Simulation summary

| compound | space group | case | theory | remark | result | experiment |
|---|---|---|---|---|---|---|
| AgGaSe<sub>2</sub> (AGSe) | R-3m | - | PBEsol | - | heat of formation -0.29 eV atom⁻¹ | AgGaSe2 (I-42d): formation enthalpy = -239.4 kJ/mol (298 K, EMF) |
| NbWTiC<sub>3</sub> | P3m1 | - | SevenNet-l3i5 (machine-learned potential) | without LO-TO splitting | top zone-centre optical mode 649 cm-1 | - |
| IrRu<sub>5</sub>Ti<sub>2</sub> | Amm2 | - | BEEF-vdW | - | N(E) within ~0.2 eV of E<sub>F</sub> 1.176 states/eV per atom | - |
| NbTiSb | P4/nmm | - | PET-MAD-S 1.6 (machine-learned potential) | - | heat of formation -0.30 eV atom⁻¹ | - |
| ordered In<sub>0.25</sub>Al<sub>0.75</sub>N | P3m1 | at 16 GPa | LDA | - | calculated band gap E<sub>g</sub> 1.53 eV | - |
| 1T-platinum diselenide | P-3m1 | - | r²SCAN+D3(BJ) | - | lattice parameter along the a axis 3.729 angstrom; c-axis lattice parameter 5.234 angstrom; theoretical density 9.298 g cm⁻³; nearest-neighbor distance averaged over all atoms 2.513 angstrom; mean Se–neighbor distance (3 nearest neighbors) 2.513 angstrom | a = 3.732, c = 5.072 Å (CdI2 type), density = 9.53 g/cm³ |
| Cu2GaAl3 | P-4m2 | - | PBEsol | - | lowest optical phonon frequency at Γ (imaginary shown as negative) 133.2 cm-1; ρ<sub>ab</sub> (phonon-limited, 300 K) 4.531 μΩ-cm; phonon-limited electrical resistivity ρ<sub>c</sub> at 300 K 4.845 μΩ-cm; electron-phonon mass enhancement parameter λ 0.285; electron mean free path λ (300 K) 21.30 nm | - |
| ordered Mg<sub>0.25</sub>Cd<sub>0.25</sub>Zn<sub>0.5</sub> | Cmmm | - | r²SCAN+D4 | - | V/N 17.6 Å3/atom | - |
| AlCoRuTa | P4mm | - | PBEsol | - | V/N 13.6 Å3/atom | - |
| N | C2221 | at 3 GPa | DD-RSH-CAM | - | calculated band gap E<sub>g</sub> 13.74 eV | N2 (Pa-3): optical gap = 8.5 eV (film, 6 K, VUV absorption) |
| Ga<sub>3</sub>In<sub>3</sub>As<sub>2</sub>Sb<sub>4</sub> | P3m1 | - | SevenNet-l3i5 (machine-learned potential) | - | heat of formation -0.15 eV atom⁻¹ | - |
| Ti2Ge | P4/nmm | - | r²SCAN | - | N(E) within ~0.2 eV of E<sub>F</sub> 0.846 states/eV per atom; intraband plasma frequency ω<sub>p</sub> (isotropic average) 3.757 eV; Drude plasma frequency for light polarized in the basal plane 4.324 eV; Drude plasma energy ħω_p along the c axis 2.228 eV; direction-averaged ρλ 11.89 10⁻¹⁶ Ω m²; in-plane ρ<sub>0</sub> × λ (⊥ c) 9.000 10⁻¹⁶ Ω m² | - |
| TeO<sub>2</sub> (tellurium dioxide) | C2/c | - | PET-OMat-S+D3(BJ) (machine-learned potential) | - | lowest optical phonon frequency at Γ (imaginary shown as negative) 111.8 cm-1 | - |
| Sn4AsIBr4 | No. 8 | - | HSE06 | - | mean I–neighbor distance (3 nearest neighbors) 3.149 angstrom; mean Br–neighbor distance (3 nearest neighbors) 3.028 angstrom | - |
| PdBaO<sub>3</sub> | P6<sub>3</sub>22 | - | SevenNet-l3i5 (machine-learned potential) | - | V/N 18.0 Å3/atom | - |
| ordered Sn<sub>0.5</sub>Ge<sub>0.5</sub>S<sub>0.5</sub>Se<sub>0.5</sub> | R3m | - | PBEsol | doubtful: it relaxed to a cell whose proportions differ from the given one's by over 8%; without LO-TO splitting | top zone-centre optical mode 205 cm-1 | - |
| HfCs<sub>2</sub>Cl<sub>4</sub>Br<sub>2</sub> | C2/m | +3% biaxial strain in the (100) plane, other dimensions held | PBEsol | without LO-TO splitting | top zone-centre optical mode 300 cm-1 | - |
| CsCl-type CsI | Pm-3m | at 0.5 GPa | HSE06 | - | calculated band gap E<sub>g</sub> 4.90 eV | CsI (Pm-3m) at ambient pressure: band gap = 6.4 eV |
| Pt<sub>3</sub>W | Pmmm | - | PET-OMAD-S (machine-learned potential) | - | heat of formation -0.27 eV atom⁻¹ | - |
| beta1-AlCu<sub>3</sub> | Fm-3m | -1% uniaxial strain along [001] | PBEsol | without LO-TO splitting | top zone-centre optical mode 299 cm-1 | - |
| YAlN2 | P3m1 | - | SCAN | - | calculated band gap E<sub>g</sub> 2.23 eV | - |
| TaTiW4Mo2 | P-4m2 | - | r²SCAN | - | theoretical density 15.02 g cm⁻³; nearest-neighbor distance averaged over all atoms 2.745 angstrom; lattice parameter along the a axis 4.487 angstrom; c-axis lattice parameter 6.349 angstrom; avg. NN distance at the Ti site (8 neighbors) 2.743 angstrom | - |
| ordered HgSe<sub>0.25</sub>Te<sub>0.75</sub> | Amm2 | - | MS2 | doubtful: it includes the strain energy of another functional's geometry | heat of formation -0.16 eV atom⁻¹ | - |
| ordered Zn<sub>0.5</sub>Cd<sub>0.5</sub>I<sub>2</sub> | P222<sub>1</sub> | on the lattice of ZnCdAt4 | PBEsol | - | lowest optical phonon frequency at Γ (imaginary shown as negative) 17.47 cm-1; average high-frequency dielectric constant 4.242; orientationally averaged refractive index in the long-wavelength limit 2.059 | - |
| ZnCu<sub>2</sub>I<sub>4</sub> | I-42m | +1% uniaxial strain along [100] | GW (G0W0@r²SCAN) | - | calculated band gap E<sub>g</sub> 2.88 eV | ZnCu2I4 (I-42m): band gap = 3.1 eV (film, optical absorption) |
| Pb<sub>6</sub>S<sub>2</sub>SeTe<sub>3</sub> | C2/m | - | PBEsol | doubtful | average electron effective mass 0.12 mₑ | - |
| Hf<sub>2</sub>Ba<sub>3</sub>O<sub>7</sub> | I4/mmm | +1.5% biaxial strain in the (100) plane, other dimensions held | r²SCAN | - | nearest-neighbor distance averaged over all atoms 2.280 angstrom; shortest Ba nearest-neighbour distance 2.743 angstrom; distance from barium to the furthest atom in its first coordination sphere 2.993 angstrom | - |
| Ga<sub>4</sub>Co<sub>3</sub>Ti | P4/mmm | - | r²SCAN | - | V/N 12.5 Å3/atom | - |
| ZnBaOPo | P6<sub>3</sub>mc | - | TASK | - | calculated band gap E<sub>g</sub> 2.36 eV | - |
| CuInGa4O8 | F-43m | - | r²SCAN | - | heat of formation -1.81 eV atom⁻¹ | - |
| ordered Mg<sub>0.5</sub>Cd<sub>0.5</sub>Sc | P4/mmm | on the lattice of MgSc2In | LAK | - | calculated band gap E<sub>g</sub> 0.00 eV | - |
| Ta2PtAg3 | R-3m | - | LDA | - | N(E) within ~0.2 eV of E<sub>F</sub> 1.334 states/eV per atom | - |